First-principles data

Compound; Symmetry; Case; Functional; Remark; Result; expt.
orthorhombic Mg3ZnO4; Pmm2, no. 25; N-on-O substitution (N(O)) (site 3 of 4), 1 in 16; GGA-PBEsol; -; "total magnetic moment per cell 1 μ_B; maximum spin magnetic moment on a single atom 0.329 μ_B"; -
cubic LuIn3; Pm-3m, no. 221; -; PET-OMAD-S (machine-learned potential); -; mean atomic volume 23 Å3/atom; volume = 23.59 Å³/atom (diffraction)
tetragonal ZnCdTe2; P-4m2, no. 115; -; DFT-LDA; doubtful; "average ε∞ 9.483; n_avg (long-wavelength limit, mean over directions) 3.079"; -
monoclinic HfPt3Se8; P2/m, no. 10; -; PBE+D3(BJ); -; "unit-cell edge length a 8.123 Å; lattice constant b 3.747 Å; c-axis lattice parameter 8.544 Å; ρ_calc 8.988 g cm⁻³; ⟨dNN⟩ 2.544 Å; cell angle beta (conventional cell) 97.52 deg"; -
Rb2TeBr3Cl3; Fmm2; -; r²SCAN; doubtful: the cell and its end members may not have kept one structure; ΔE_mix vs. Fm-3m Rb2TeCl6 and Fm-3m Rb2TeBr6 4.432 meV atom⁻¹; -
rhombohedral Co6PdPtSi8; R3, no. 146; -; GFN1-xTB (tight binding); -; Debye temperature from elastic constants 390.3 K; -
tetragonal hafnium titanate; I4_1md, no. 109; -; GGA-PBEsol; -; "unit-cell edge length a 6.658 Å; c-axis lattice parameter 6.144 Å; ρ_calc 7.082 g cm⁻³; ⟨dNN⟩ 1.965 Å; separation of the closest pair of atoms 1.939 Å"; HfTiO4 (Pbcn): density = 7.21 g/cm³
trigonal CoNi2Si6; P-3m1, no. 164; In-on-Si substitution (In(Si)) (next to 4 Ni), 16.7% In; GGA-PBEsol; -; DOS near EF (about ±0.4 eV) 0.250 states/eV per atom; -
monoclinic In6AlGaN8; Cm, no. 8; -; LAK; doubtful: it includes the strain energy of another functional's geometry; ΔE_mix vs. C2/m In3AlN4 and C2/m In3GaN4 0.802 meV atom⁻¹; -
Zr2Ti3Nb; P-6m2; -; optB88-vdW; -; DOS near EF (about ±0.4 eV) 1.347 states/eV per atom; -
wurtzite boron nitride; -; S-on-N substitution (S(N)), 1 in 18; GGA-PBEsol; -; "unit-cell edge length a 2.574 Å; c-axis lattice parameter 4.274 Å; mean dopant-site bond length (CN = 4) 1.801 Å; relative change in volume per atom 4.182 %"; -
cubic lanthanum hexaboride; Pm-3m, no. 221; (111) slab, 9.5 Å film; r²SCAN+rVV10; -; DOS near EF (about ±0.2 eV) 0.077 states/eV per atom; -